DFT results

* Sn3GeSi2N8 [Pm], +2% biaxial strain in the (001) plane: GGA-PBE average volume per atom 14 A^3/atom
* NaCu3F7 [C2/c, monoclinic], ε_biax = -1.5% in the (010) plane: GGA-PBE (remark: doubtful) average volume per atom 13 A^3/atom [measured: unstrained NaCu3F7 (C2/c): volume = 12.06 Å³/atom (diffraction)]
* BaCaZr2O6 [Amm2, orthorhombic]: GGA-PBEsol average volume per atom 14 A^3/atom
* RbLiClBr [R3m, rhombohedral]: GGA-PBEsol average volume per atom 27 A^3/atom
* HgZn3Te4 [Amm2, orthorhombic]: GGA-PBEsol average volume per atom 30 A^3/atom
* CuGaS2 [Pmn2_1, orthorhombic]: RPBE+D3 average volume per atom 16 A^3/atom [measured: CuGaS2 (I-42d): volume = 18.72 Å³/atom (diffraction)]
* NaBaSnBiO6 [F-43m]: MACE-MPA-0 (machine-learned potential) average volume per atom 15 A^3/atom
* ZrTaNb2N4 [P-6m2], -1.5% uniaxial strain along [0001]: PET-MAD-S 1.6 (machine-learned potential) average volume per atom 11 A^3/atom
* Pd3Zn3As2 [Pmm2, orthorhombic]: MACE-MPA-0 (machine-learned potential) average volume per atom 16 A^3/atom
* B2 ZrRu: GGA-PBE average volume per atom 17 A^3/atom [measured: volume = 17.21 Å³/atom (diffraction)]
* cubic perovskite CsCdF3 [Pm-3m, cubic], ε_biax = +3% in the (111) plane: DFT-LDA average volume per atom 17 A^3/atom
* Cu3PS4 [Pmn2_1, orthorhombic]: r²SCAN average volume per atom 17 A^3/atom [measured: volume = 17.52 Å³/atom (diffraction)]